CsYHgSe3 in Cmcm, No. 63
functional: rVV10
volume per atom: 32 Å^3/atom
experiment: volume 30.65 Å³/atom (153 K, diffraction)

monoclinic CrS
functional: B3LYP
volume per atom: 19 Å^3/atom
experiment: CrS (P63/mmc): volume 14.81 Å³/atom (diffraction)

NH4Cl in P-43m
functional: RPBE
volume per atom: 11 Å^3/atom

cubic BaZrO3
functional: LAK
volume per atom: 15 Å^3/atom
experiment: volume 14.73 Å³/atom (diffraction)

Fe2As in P4/nmm, No. 129
functional: r2SCAN, at 300 K with vibrations
volume per atom: 14 Å^3/atom
experiment: volume 13.10 Å³/atom (diffraction)

SmCrO3 in Pnma, No. 62
functional: revPBE
volume per atom: 12 Å^3/atom
experiment: SmCrO3 (Pm-3m): volume 11.50 Å³/atom (diffraction)

rock-salt YS in Fm-3m
functional: HSEsol
volume per atom: 20 Å^3/atom
experiment: volume 20.65 Å³/atom (diffraction)

HoRh2 in Fd-3m
functional: r2SCAN+rVV10
volume per atom: 17 Å^3/atom
experiment: volume 17.06 Å³/atom (diffraction)

pyrite-type SiAs2 in Pa-3
functional: HSE06 hybrid DFT
volume per atom: 18 Å^3/atom
experiment: volume 18.21 Å³/atom (diffraction)

BiMg2VO6 in Pnma, No. 62
functional: revPBE+D3
volume per atom: 13 Å^3/atom

KYbSiS4 in P21
functional: DFT (PBE)
volume per atom: 26 Å^3/atom
experiment: volume 24.10 Å³/atom (298 K, diffraction)

cubic SrCl2
functional: DFT (PBEsol)
volume per atom: 27 Å^3/atom
experiment: volume 28.23 Å³/atom (diffraction)